Crystal  Symmetry  measured  Method  Result
monoclinic Fe3Pd6Au  P2_1/m  -  DFT-r2SCAN  plasma energy 4.30 eV; r.m.s. Fermi speed 4.49 ×10⁵ m/s; product of resistivity and mean free path 17.3 ×10⁻¹⁶ Ω m²; lowest plasma frequency ωp 4.04 eV; maximum plasma energy ħω_p 4.49 eV; ρ0λ along the best axis 15.5 ×10⁻¹⁶ Ω m²
YbPd(CO3)2  P-1  -  DFT-r2SCAN  D(EF) with spin-orbit interaction 0.93 per eV per atom
cubic Co3Ge  Fm-3m  -  DFT-r2SCAN  log-log slope of magnetic moment versus volume 0.95; hydrostatic bulk modulus 198 GPa
YbPt  Pnma  volume 20.63 Å³/atom (diffraction)  DFT-r2SCAN  mean atomic volume 21.7 A^3/atom
trigonal BiSeAt  P3m1  -  r2SCAN+rVV10  electron eff. mass (ab plane) 0.46 m₀; conduction-band effective mass along c 0.91 m₀
orthorhombic Sr3Au4In  Immm  -  DFT-r2SCAN  mean Bader effective charge QB of Sr 1.43 e; mean Bader effective charge QB of Au -1.11 e; mean Bader effective charge QB of In 0.18 e
tetragonal CsK2Mg2F7  I4/mmm  -  DFT-HSE06  calculated minimum direct band gap 8.85 eV; calculated energy gap including spin-orbit interaction 8.47 eV; calculated SOC-corrected minimum direct gap 8.66 eV
tetragonal EuCoSiN  P4/nmm  -  DFT-r2SCAN  net magnetization 0.00 Bohr magnetons per atom